DFT results

r²SCAN0 gives kagome Sn2Fe3 in #166 a magnetic moment of 1.72 μB per atom. When Sn2Fe3 (R-3m) is measured, the net moment is 1.26 μB/atom (roughly, at 5 K, by magnetometry, on a single crystal).
DFT-PBEsol gives spinel cadmium iron oxide in #227 a magnetic moment of 0.29 μB per atom.
r²SCAN+rVV10, corrected for spin-orbit coupling gives K6Yb3P5S20 in C2/c an E_f of -1.16 eV per atom.
vdW-DF-cx gives pyrite-type ruthenium(IV) sulfide a lattice constant a of 5.605 Å. As measured, it has a = 5.58 Å (pyrite).
DFT-PBEsol predicts that elpasolite cesium sodium iron chloride has a spin moment at the Fe site of 3.82 μ_B. In the lab, it shows an ordered moment of 3.4 μB (for Fe, 1.5 K, neutron powder diffraction).
revPBE gives Mo in Im-3m an elastic stiffness c33 of 453 GPa, an elastic stiffness c44 of 98.6 GPa and an elastic stiffness c66 of 98.6 GPa. When Mo (Im-3m) is measured, the C44 is 108.9 GPa (bcc, single crystal, listed beside 0 K calculations).
rVV10 predicts that hexagonal Mo3Zn2O8 in #186 has an E_f of -1.97 eV per atom.
LAK gives Cr in Im-3m a compressional wave velocity v_p of 7.15 km/s, a transverse sound speed c_T of 4.71 km/s and a Debye temperature T_D of 639 K. Measurements on Cr (Im-3m) find a longitudinal speed of sound of 6608 m/s (293 K), a transverse speed of sound of 4005 m/s (293 K) and a Debye temperature of 630 K (compiled low-temperature limit).